{"compound": "LaIrCoO₆", "space_group": "#149", "system": "under an applied pressure of 8 GPa", "method": "HSE06 hybrid DFT", "magnetic moment [μB/atom]": 0.33}
{"compound": "MnCo₂Al₂Ga₂", "space_group": "#22", "method": "TASK", "magnetic moment [μB/atom]": 0.47}
{"compound": "Cr₂GaN", "space_group": "#160", "system": "ferromagnetic (11-20) planes stacked antiferromagnetically", "method": "SOGGA", "magnetic moment [μB/atom]": 0.00}
{"compound": "MgFeC2O6", "space_group": "R-3", "method": "PBEsol+SOC", "magnetic moment [μB/atom]": 0.40}
{"compound": "L10 FePd", "experiment": "FePd (alloy, Fm-3m): saturation moment per atom = 1.685 μB (magnetic induction)", "method": "r2SCAN meta-GGA", "magnetic moment [μB/atom]": 1.74}
{"compound": "Fe₃Pt₂Ni₅", "space_group": "#156", "method": "MVS", "magnetic moment [μB/atom]": 1.29}
{"compound": "Rh₂Ni₁₂CuAg", "space_group": "#65", "method": "r2SCAN meta-GGA", "magnetic moment [μB/atom]": 0.65}
{"compound": "Fe₂Ni₅Pd₅", "space_group": "#47", "system": "Pmmm atomic arrangement with 67% mixed pairs", "method": "r2SCAN meta-GGA", "magnetic moment [μB/atom]": 0.99}
{"compound": "Mn₂CuGe", "space_group": "#123", "system": "up-down-up-down spin configuration", "method": "DFT (PBEsol)", "magnetic moment [μB/atom]": 0.00}
{"compound": "CuMg₃O₄", "space_group": "#166", "method": "r2SCAN meta-GGA", "magnetic moment [μB/atom]": 0.12}
{"compound": "FePt5", "space_group": "P4/mmm", "system": "spins up-up-down", "method": "AM05", "magnetic moment [μB/atom]": 0.15}
{"compound": "CrPd₂Ag", "space_group": "#123", "method": "HSE06 hybrid DFT", "magnetic moment [μB/atom]": 0.98}
{"compound": "NbCo₆Al₅", "space_group": "#65", "method": "HISS", "magnetic moment [μB/atom]": 0.60}
{"compound": "Ba2ReNiO6", "space_group": "Fm-3m", "experiment": "saturation moment per atom = 0.1 μB", "method": "PBEsol+SOC", "magnetic moment [μB/atom]": 0.21}
{"compound": "CrAuSe₄", "space_group": "#10", "system": "parallel (FM) spin order", "method": "DFT-LDA", "magnetic moment [μB/atom]": 0.46}
{"compound": "SrVF₆", "space_group": "#225", "method": "DFT (PBEsol)", "magnetic moment [μB/atom]": 0.12}